First-principles data

Task: estimate the HSE result for the Sc-Co-Ga compound Sc₂Co₃Ga (R3̄m) (remark: without LO-TO splitting).
Answer: highest optical phonon frequency at Γ 365 1/cm

Q: What does GGA-PBEsol give for Rh2ZnIn (P4/mmm) (+1% biaxial strain in the (110) plane) (remark: without LO-TO splitting)?
A: The highest optical phonon frequency at Γ is 212 1/cm.

Task: estimate the HISS result for the Mg-Pt-Al compound MgPt₂Al (P4/mmm) (remark: without LO-TO splitting).
Answer: highest optical phonon frequency at Γ 375 1/cm

Q: What does r²SCAN give for ordered GaAs₀.₅Sb₀.₅ (Pmm2) (remark: without LO-TO splitting)?
A: The highest optical phonon frequency at Γ is 258 1/cm.

Task: estimate the HSE result for ordered Rb₀.₅Cs₀.₅NaSe₀.₅S₀.₅ (Imm2) (remark: without LO-TO splitting).
Answer: highest optical phonon frequency at Γ 214 1/cm

Task: estimate the r²SCAN result for ordered Sn₁.₅Si₁.₅Pb (P3m1) ((101̄0)-plane biaxial strain: +1%) (remark: doubtful: differences from other cells or methods may come from unequal k-meshes, smearings or other settings; without LO-TO splitting).
Answer: highest optical phonon frequency at Γ 315 1/cm

Task: estimate the r²SCAN result for YBi₃O₄Se₂ (Amm2) ((001)-plane biaxial strain: +1%) (remark: without LO-TO splitting).
Answer: highest optical phonon frequency at Γ 512 1/cm

Task: estimate the PET-OMAD-S (machine-learned potential) result for the strontium magnesium nitride SrMg₂N₂ (P3̄m1) (remark: without LO-TO splitting).
Answer: highest optical phonon frequency at Γ 494 1/cm

Q: What does MACE-MPA-0 (machine-learned potential) give for As₂O₂Te (I4/mmm) (remark: without LO-TO splitting)?
A: The highest optical phonon frequency at Γ is 379 1/cm.

Q: What does MACE-MPA-0 (machine-learned potential) give for the Zr-Cd-Ga compound Zr₄CdGa (I422) (remark: without LO-TO splitting)?
A: The highest optical phonon frequency at Γ is 177 1/cm.

Task: estimate the GGA-PBEsol result for the Co-Cu-Ti compound CoCuTi₂ (Imm2) (remark: without LO-TO splitting).
Answer: highest optical phonon frequency at Γ 295 1/cm

Task: estimate the GGA-PBEsol result for the Ba-Mg-In compound BaMgIn₂ (Fm3̄m) (remark: without LO-TO splitting).
Answer: highest optical phonon frequency at Γ 138 1/cm

Q: What does r²SCAN give for the scandium silver selenide ScAgSe₂ (R3m) (+3% [0001] uniaxial strain) (remark: without LO-TO splitting)?
A: The highest optical phonon frequency at Γ is 282 1/cm.

Q: What does PET-OMAD-S+D3(BJ) (machine-learned potential) give for CsYCdBr6 (P312) (remark: doubtful: it relaxed to a cell whose proportions differ from the given one's by over 8%; without LO-TO splitting)?
A: The highest optical phonon frequency at Γ is 208 1/cm.

Q: What does HSE give for LaRuCoAs2 (I-4m2) (remark: without LO-TO splitting)?
A: The highest optical phonon frequency at Γ is 310 1/cm.

Task: estimate the GGA-PBEsol result for 2H delafossite copper aluminum dioxide (remark: without LO-TO splitting).
Answer: highest optical phonon frequency at Γ 835 1/cm
Experiment gives CuAlO2 (delafossite 3R, R-3m) a highest zone-centre phonon of 773 cm⁻¹ (powder, 300 K, Raman spectroscopy).

Task: estimate the HSE result for cobalt distannide (CoSn₂) (I4/mcm) (remark: without LO-TO splitting).
Answer: highest optical phonon frequency at Γ 235 1/cm

Task: estimate the PET-OMAD-S (machine-learned potential) result for the cesium tin antimonide CsSnSb (P3m1) (remark: doubtful: it relaxed to a cell whose proportions differ from the given one's by over 8%; without LO-TO splitting).
Answer: highest optical phonon frequency at Γ 150 1/cm

Task: estimate the HSE result for LuScCu₂O₂S₂ (P4mm) (remark: without LO-TO splitting).
Answer: highest optical phonon frequency at Γ 580 1/cm

Q: What does r2SCAN+rVV10 give for ordered SnS₁.₅Te₀.₅ (Pmn2₁) (remark: without LO-TO splitting)?
A: The highest optical phonon frequency at Γ is 324 1/cm.

Task: estimate the Stillinger-Weber (force field) result for ordered Cd₀.₆Hg₀.₄S₀.₈Te₀.₂ (Imm2) ((100)-plane biaxial strain: +1.5%) (remark: without LO-TO splitting).
Answer: highest optical phonon frequency at Γ 366 1/cm

Q: What does r2SCAN+D3(BJ) give for ditantalum pentoxide (Ta₂O₅) (Pmmn) (cell parameters taken from V₂O₅) (remark: without LO-TO splitting)?
A: The highest optical phonon frequency at Γ is 1118 1/cm.

Q: What does r²SCAN give for the Nb-Cr-Mn compound Nb₂CrMn (Fm3̄m) (remark: without LO-TO splitting)?
A: The highest optical phonon frequency at Γ is 270 1/cm.

Task: estimate the SevenNet-0+D3(BJ) (machine-learned potential) result for BiTeF (P3m1) (+1.6% uniaxial strain along [11-20], other dimensions held) (remark: doubtful: it relaxed to a cell whose proportions differ from the given one's by over 8%; without LO-TO splitting).
Answer: highest optical phonon frequency at Γ 168 1/cm